Computed values

| Crystal | Symmetry | Case | Method | Remark | Result | expt. |
|---|---|---|---|---|---|---|
| hexagonal Al₃PAs₂ | P6₃mc, No. 186 | - | r²SCAN | - | lowest optical phonon frequency at Γ (imaginary shown as negative) 48.73 cm-1; lattice thermal conductivity at room temperature, averaged over x, y and z 54.51 W/(m·K); lattice thermal conductivity perpendicular to the c axis at room temperature 63.00 W/(m·K); c-axis lattice thermal conductivity at room temperature 37.53 W/(m·K); orientation-averaged phonon thermal conductivity at room temperature for isotopically pure material 54.51 W/(m·K) | - |
| monoclinic CdGe₂I₆ | C2/m, No. 12 | - | rVV10 | - | lowest optical phonon frequency at Γ (imaginary shown as negative) 34.54 cm-1 | - |
| orthorhombic ordered AlP₀.₅As₀.₂₅Sb₀.₂₅ | Amm2, No. 38 | - | PET-OMAD-S (machine-learned potential) | - | lowest optical phonon frequency at Γ (imaginary shown as negative) 55.68 cm-1 | - |
| orthorhombic La₂Ag₃AuSi₄ | C222, No. 21 | at 1.5 GPa | r²SCAN | - | lowest optical phonon frequency at Γ (imaginary shown as negative) 73.51 cm-1 | - |
| tetragonal VPd | P4/nmm, No. 129 | - | GGA-PBEsol | - | lowest optical phonon frequency at Γ (imaginary shown as negative) 132.2 cm-1 | - |
| Sr4Ti3O10 | I4/mmm | +1% biaxial strain in the (001) plane | r²SCAN | - | lowest optical phonon frequency at Γ (imaginary shown as negative) -108.1 cm-1; average high-frequency dielectric constant 5.090; n_avg (long-wavelength limit, mean over directions) 2.256; Δn (ne − no) -0.028 | unstrained Sr4Ti3O10 (I4/mmm): electronic permittivity 4.7 (powder, infrared reflectivity fit) |
| rhombohedral TaNb₂Au₆ | R3̄m, No. 166 | at 8 GPa | GGA-PBEsol | - | lowest optical phonon frequency at Γ (imaginary shown as negative) 54.53 cm-1 | - |
| orthorhombic MnCo₄InGa₂ | Pmmm, No. 47 | - | r²SCAN | doubtful | lowest optical phonon frequency at Γ (imaginary shown as negative) 73.27 cm-1 | - |
| hexagonal ordered Mg₀.₅Zn₁.₅Ag | P6/mmm, No. 191 | - | r²SCAN | - | lowest optical phonon frequency at Γ (imaginary shown as negative) 18.04 cm-1 | - |
| B8 BaO | - | +2.4% uniaxial strain along [1-100] | GGA-PBEsol | - | lowest optical phonon frequency at Γ (imaginary shown as negative) 80.18 cm-1; average high-frequency dielectric constant 4.653; n_avg (long-wavelength limit, mean over directions) 2.157 | unstrained BaO (Fm-3m): refractive index 1.98 (at 589.3 nm, 293 K); unstrained BaO (rocksalt, Fm-3m): electronic permittivity 3.83 |
| CuGa7 | Fm-3m | - | HSE12 | - | lowest optical phonon frequency at Γ (imaginary shown as negative) 11.98 cm-1 | - |
| orthorhombic BaMg₂SeS₂ | Immm, No. 71 | +3% uniaxial strain along [001] | GGA-PBEsol | - | lowest optical phonon frequency at Γ (imaginary shown as negative) 46.80 cm-1; average high-frequency dielectric constant 5.543; n_avg (long-wavelength limit, mean over directions) 2.354 | - |